Calculated properties

formula & symmetry & case & measured & functional & remark & result \\
\hline
Ag$_3$P$_{11}$ & Cm & - & volume 20.31 Å³/atom (diffraction) & PET-OMAD-S (machine-learned potential) & - & volume 19.8 Å³/atom \\
Pt$_4$AsN$_7$ & R3 & - & - & vdW-DF3-opt2 & - & calculated band gap 0.19 eV \\
Mg$_2$Fe$_3$Al & R$\bar{3}$m & - & - & PET-OMat-S (machine-learned potential) & - & volume 14.7 Å³/atom \\
hcp lithium metal & - & - & Li (Im-3m): longitudinal speed of sound 6000 m/s, transverse speed of sound 2.8 km/s; Li (bcc, Im-3m): Poisson's ratio 0.36 (298 K) & HSE06 & - & elastic constant C13 4.38 GPa; elastic constant C33 30.44 GPa; elastic constant C44 3.64 GPa; Poisson's ratio (Hill average) 0.315; longitudinal speed of sound in a polycrystal 6.115 km/s; transverse speed of sound in a polycrystal 3.178 km/s \\
C9H5N & P-1 & at 1 GPa & - & HSE06+D3(BJ) & doubtful & hole mass (harmonic mean over directions) 3.509 m_e \\
Ti3CrC4 & Cmmm & - & - & PBEsol & - & density of states within about 0.2 eV of the Fermi level 0.434 states/eV per atom; spin polarisation near the Fermi level 7.55 %; largest spin moment on one atom 0.689 μB \\
MgCd$_3$S$_3$Se & Fmmm & - & - & r2SCAN & - & mean electron mass 0.22 m_e \\
TiPd$_2$O$_6$ & P$\bar{3}$1m & constrained to the ZrPd$_2$O$_6$ lattice & - & MACE-MPA-0+D3(BJ) (machine-learned potential) & - & elastic constant C44 75.99 GPa; Poisson's ratio (Hill average) 0.268; longitudinal speed of sound in a polycrystal 6.418 km/s; transverse speed of sound in a polycrystal 3.613 km/s; elastic Debye temperature 528.2 K \\